wurtzite LiBr (space group P63mc), at 3 GPa; optB88-vdW; volume: 22.8 Å^3/atom; vs expt.: LiBr (Fm-3m) at ambient pressure: volume 20.81 Å³/atom (diffraction)
Bi2Te3 (space group P-3m1), +2% biaxial strain in the (0001) plane, other dimensions held; HSE06+D3; electron effective mass: 0.13 m0; vs expt.: unstrained Bi2Te3 (tetradymite, R-3m): electron mass 0.58 m_e (density-of-states)
Hg5ZnS2Te4 (space group P3m1); GGA-PBEsol; K_0: 47 GPa
C2Cl3N (space group P21/c), at 1.5 GPa; GW (G₀W₀@r²SCAN); calculated band gap: 7.50 eV
AgPt5 (space group P-62m); GGA-PBEsol; density of states within about 0.2 eV of the Fermi energy: 1.596 states/eV per atom; polycrystalline shear modulus in the Voigt-Reuss-Hill approximation: 60.12 GPa; E_Hill: 166.7 GPa; elastic stiffness coefficient c11: 347.9 GPa; elastic stiffness coefficient c12: 204.6 GPa; elastic stiffness coefficient c13: 183.4 GPa
Sc2Ga4AlInO12 (space group C2), +1% uniaxial strain along [100]; r²SCAN (remark: doubtful); hole conductivity effective mass (directional harmonic mean): 2.365 m0
BrCN (space group I4mm), at 4 GPa; HSE06+D3; unit cell dimension a: 4.680 Å; unit-cell edge length c: 5.555 Å; crystallographic density D_x: 2.892 g cm⁻³; average nearest-neighbour interatomic distance: 1.358 Å; average distance from the Br site to its first coordination shell: 1.766 Å; vs expt.: BrCN (Pmmn) at ambient pressure: density 2.015 g/cm³ (293 K)
GaSSe (space group P-1); LDA (remark: doubtful); hole conductivity effective mass (directional harmonic mean): 1.033 m0